DFT results

Compound; Symmetry; Theory; Result; experiment
hcp titanium; -; HSE06; Debye temperature 510 K; Debye temperature 420 K (α, calorimetric)
antifluorite rubidium sulphide; Fm-3m; B3LYP; volume 41 Å³ per atom; volume 37.31 Å³/atom (diffraction)
RbSb; P212121; r²SCAN+rVV10, corrected for spin-orbit coupling; calculated band gap 0.8 eV; band gap 0.88 eV
CeOs4P12; Im-3; vdW-DF-cx; "elastic constant C33 358 GPa; elastic constant C44 119 GPa; elastic constant C66 119 GPa"; -
tetragonal silver indium diselenide; -; HSE06+D3; calculated least direct gap 1.00 eV; band gap 1.18 eV
bütschliite K2Ca(CO3)2; -; PBEsol; volume 14 Å³ per atom; volume 13.80 Å³/atom (diffraction)
Cr3Si-type Mo3Al; -; MACE-MPA-0 (a learned potential that was trained on PBE), at its own relaxed structure and not DFT's; formation energy -0.2 eV per atom; -
antifluorite sodium telluride; -; revTPSS; volume 33 Å³ per atom; volume 32.60 Å³/atom (diffraction)
rutile nickel(II) fluoride; P42/mnm; r²SCAN0; "isotropic shear modulus 47.7 GPa; isotropic Young's modulus 128 GPa; isotropic Poisson's ratio 0.338; elastic constant C11 156 GPa; elastic constant C12 122 GPa; elastic constant C13 99.4 GPa"; shear modulus 45.9 GPa (rutile, 300 K, Hill average from single-crystal elastic constants, ultrasonic pulse), Poisson's ratio 0.331 (rutile, 300 K, Hill average from single-crystal elastic constants, ultrasonic pulse), C11 145 GPa (300 K, ultrasonic pulse superposition), C12 110.4 GPa (300 K, ultrasonic pulse superposition), C13 90.9 GPa (300 K, ultrasonic pulse superposition)
orthorhombic CaCl2; Pnnm; r2SCAN; "lattice constant a 6.286 Å; lattice constant b 6.490 Å; lattice constant c 4.166 Å"; a = 6.24, c = 4.2 Å (on the paper's own axes)
VAu2; Cmcm; BEEF-vdW, with its ensemble's spread; formation energy 0.0 eV per atom; -
NaV2O4; C2/c; LAK; formation energy -2.6 eV per atom; -